Calculated properties

* LaPdGe2(001) surface [Cmcm], 6.6-Å-thick slab: HSE06 hybrid DFT density of states N(E) averaged over approximately EF ± 0.2 eV 0.618 states/eV per atom
* ScPd2Ga(10-10) surface [P63/mmc], 3.7-Å-thick slab: r2SCAN meta-GGA average nearest-neighbor distance 2.527 angstrom, film thickness t from the outermost nuclear positions 2.516 angstrom, minimum nearest-neighbour distance 2.509 angstrom
* HfBiTe [R-3m], sheet, 2 layers: r2SCAN+D3(BJ) WF 4.80 eV
* ordered MoS1.5Te0.5 [P2/m], nanosheet, 1-layer slab: r2SCAN+D3(BJ)+SOC (remark: doubtful: it includes the strain energy of another functional's geometry) E_f -0.76 eV atom⁻¹
* In2TaNbN4 [P-6m2], carbon on the nitrogen site (C_N) (next to 3 In and 3 Nb), doped with 25% carbon: r2SCAN meta-GGA density of states N(E) averaged over approximately EF ± 0.4 eV 0.353 states/eV per atom
* Cs2MoOCl5(100) surface [I4mm], 10.7-Å-thick slab: r2SCAN+D3(BJ) electron affinity 4.49 eV
* Ta4Ti3VFe4 [P2/m]: PBEsol+SOC density of states N(E) averaged over approximately EF ± 0.4 eV 1.048 states/eV per atom, max. atomic spin moment ms 1.078 μB, largest orbital moment magnitude on any atom 0.044 μB
* SrPdSi(001) surface [P213], 6.5-Å-thick slab: GGA-PBEsol WF 3.41 eV
* ScSe5 [Cmcm], sulfur on the selenium site (S_Se) (3-fold site), 1 out of 30: rVV10 (remark: doubtful: the cells may differ in a second way, such as a distortion that only some of them made, so their differences needn't come from the stated change) density of states N(E) averaged over approximately EF ± 0.4 eV 0.517 states/eV per atom
* Mg3Zn8Sn [P3m1], neutral zinc vacancy (V_Zn) (site 2 of 4), 36-atom supercell: r2SCAN+D3(BJ)-ATM density of states N(E) averaged over approximately EF ± 0.4 eV 0.281 states/eV per atom
* HgZn2STeSe [Cm]: MACE-MPA-0 (machine-learned potential) S-wave velocity of the polycrystalline material 1.626 km s⁻¹, Debye temperature from elastic wave velocities 182.1 K
* WNi7 [P-6m2], iron on the nickel site (Fe_Ni) (site 2 of 3), 1 out of 21: GGA-PBEsol density of states N(E) averaged over approximately EF ± 0.4 eV 1.239 states/eV per atom, spin polarisation near the Fermi level -11.68 %, net spin magnetisation per cell 3.129 μB, max. atomic spin moment ms 1.986 μB
* ordered Mg0.25Cd1.75Si [P-43m]: GGA-PBEsol volume per atom 21.3 Å³/atom
* In2BiTe [Cmcm]: r2SCAN meta-GGA volume per atom 33.2 Å³/atom
* InGa2P2Sb [Imm2]: HSEsol effective mass of electrons 0.08 m₀
* TaWCo4(10-10) surface [P-3m1], 4.0-Å-thick slab: AM05 magnetization M 0.35 Bohr magnetons per atom
* Mg2AgInSe4(010) surface [Cm], 4.3-Å-thick slab: r2SCAN+rVV10 electron affinity 3.75 eV
* ZrTiS2Se2 [P2/m], nanosheet, 1-layer slab: HSE06+D3(BJ) (remark: doubtful: this k-mesh is coarse for a metal) IP 6.02 eV
* ordered GaP0.6As0.4(100) surface [C2], 13.1-Å-thick slab: HSE06@PBE calculated VBM–CBM gap 1.61 eV; vs experiment: bulk GaP0.6As0.4 (alloy, F-43m): band gap 2.1 eV (300 K)
* V3Cr3Ge2(10-10) surface [R32], 3.8-Å-thick slab: HSEsol calculated VBM–CBM gap 0.00 eV
* CaHgBr2(11-20) surface [R-3m], 10.4-Å-thick slab: r2SCAN+SOC (remark: doubtful: it includes the strain energy of another functional's geometry) surface energy σ 0.19 J m⁻²
* WMoS3Se [Pm], sheet, 1 layer: DFT-LDA (remark: doubtful) electron affinity 4.38 eV
* Sr2Zn6Ga3 [P-62m], (10-10) surface, 6.7 Å film: HSE06 hybrid DFT (remark: doubtful) density of states N(E) averaged over approximately EF ± 0.2 eV 0.423 states/eV per atom
* MgAgF4 [P21/c]: GGA-PBEsol (remark: without LO-TO splitting) top zone-centre optical mode 475 1/cm
* Ca2Ag4Al5 [Fmmm], neutral native calcium interstitial (Ca_i), 33-atom supercell: r2SCAN meta-GGA density of states N(E) averaged over approximately EF ± 0.4 eV 0.321 states/eV per atom
* RuPt14Pd [P4/mmm], neutral platinum vacancy (V_Pt) (site 1 of 5), 32-atom supercell: GAM density of states N(E) averaged over approximately EF ± 0.4 eV 1.504 states/eV per atom
* Pt6PdAl [P4/mmm], neutral platinum-on-aluminum antisite (Pt_Al), 32-atom supercell: AM05 density of states N(E) averaged over approximately EF ± 0.4 eV 1.067 states/eV per atom
* WInO4 [Pmmm]: PET-OMAD-S (machine-learned potential) Debye temperature from elastic wave velocities 444.9 K
* FeNi3B2 [C2]: MACE-MPA-0 (machine-learned potential) E_f -0.27 eV atom⁻¹
* Cs2TcFCl5 [I4mm]: r2SCAN+SOC (remark: doubtful: the average over energy may be far from the value at the Fermi level itself, and can even change the other way) density of states N(E) averaged over approximately EF ± 0.4 eV 0.869 states/eV per atom
* Ca2AsH(100) surface [P4/nmm], 6.5-Å-thick slab: GGA-PBEsol surface energy σ 0.74 J m⁻²
* ordered Hf0.75Zr0.25C(110) surface [P4/mmm], 11.6-Å-thick slab: GGA-PBEsol density of states N(E) averaged over approximately EF ± 0.2 eV 0.163 states/eV per atom